intermetallic Rh7Ga (space group Fm-3m), uniaxial strain ∥ [001]: +1.6% | r2SCAN+rVV10+SOC | cell volume per atom: 13.7 Å3/atom
rock-salt InTe, (111)-plane biaxial strain: -2.4% | DFT-LDA | cell volume per atom: 27.5 Å3/atom [observed: unstrained InTe (Fm-3m): volume = 29.22 Å³/atom (diffraction)]
intermetallic Ag2Al (space group P2_1/m) | DFT (r2SCAN) | cell volume per atom: 16.6 Å3/atom
Cu2TeI3Br3 (space group P1) | HSE06+D3(BJ) (remark: doubtful: this method may have relaxed the cell to another structure than the given one) | cell volume per atom: 29.6 Å3/atom
intermetallic Ti3MoCuNi (space group I4/mmm), (110)-plane biaxial strain: +2% | DFT (PBEsol) | cell volume per atom: 14.4 Å3/atom
BaSrGa4S4Se4 (space group C222), under 4 GPa | DFT (r2SCAN) | cell volume per atom: 24.3 Å3/atom
MoGeSi (space group P4/mmm) | DFT (PBEsol) | cell volume per atom: 14.0 Å3/atom
intermetallic CuAl3 (space group C2/m) | BEEF-vdW | cell volume per atom: 15.2 Å3/atom
Ca2Rh6GaSnGe2 (space group P-6m2) | r2SCAN+D3(BJ)+SOC | cell volume per atom: 17.5 Å3/atom
Ba2CdIn2O6 (space group C2/m) | PBEsol+D3(BJ) | cell volume per atom: 16.7 Å3/atom
α-V2O5, (001)-plane biaxial strain: +0.5% | DFT (r2SCAN) | cell volume per atom: 12.7 Å3/atom [observed: unstrained V2O5 (Pmmn): volume = 12.91 Å³/atom (diffraction)]
intermetallic SnCu (space group R-3m) | DFT (r2SCAN) | cell volume per atom: 18.6 Å3/atom [observed: SnCu (P63/mmc): volume = 19.33 Å³/atom (diffraction)]
MgCu2SiSSe3 (space group Cm) | DFT (PBEsol) | cell volume per atom: 20.7 Å3/atom
Sn5GeSi3C (space group Cm) | optB88-vdW | cell volume per atom: 26.0 Å3/atom
scheelite-type YVO4, (100)-plane biaxial strain: -3% | MACE-MPA-0+D3(BJ) (machine-learned potential) | cell volume per atom: 11.8 Å3/atom [observed: unstrained YVO4 (I41/amd): volume = 13.28 Å³/atom (diffraction)]
GeGaSbSe (space group P3m1) | r2SCAN+rVV10 | cell volume per atom: 27.3 Å3/atom
C2GeSi5 (space group Pmm2) | DFT (r2SCAN) | cell volume per atom: 15.2 Å3/atom
mercury telluride (HgTe) (space group P4_2/mnm), (001)-plane biaxial strain: +0.5% | PBE0 | cell volume per atom: 37.3 Å3/atom [observed: unstrained HgTe (F-43m): volume = 33.70 Å³/atom (diffraction)]
Ag3AuTeSe (space group R3), (0001)-plane biaxial strain: +1.6% | DFT (PBEsol) | cell volume per atom: 23.4 Å3/atom
rhombohedral BiAlO3, (11-20)-plane biaxial strain: +0.8% | DFT (PBEsol) | cell volume per atom: 11.1 Å3/atom
CoSnCl2F4 (space group P-1) | DFT (PBEsol) | cell volume per atom: 17.6 Å3/atom
Zr3STe5 (space group P3m1) | rVV10 | cell volume per atom: 30.0 Å3/atom
intermetallic PtMn (space group Pm-3m) | MACE-MPA-0 (machine-learned potential) (remark: not the ground state) | cell volume per atom: 15.1 Å3/atom [observed: PtMn (P4/mmm): volume = 14.66 Å³/atom (diffraction)]
Ga2Si2S3O3 (space group P1) | optB88-vdW | cell volume per atom: 16.4 Å3/atom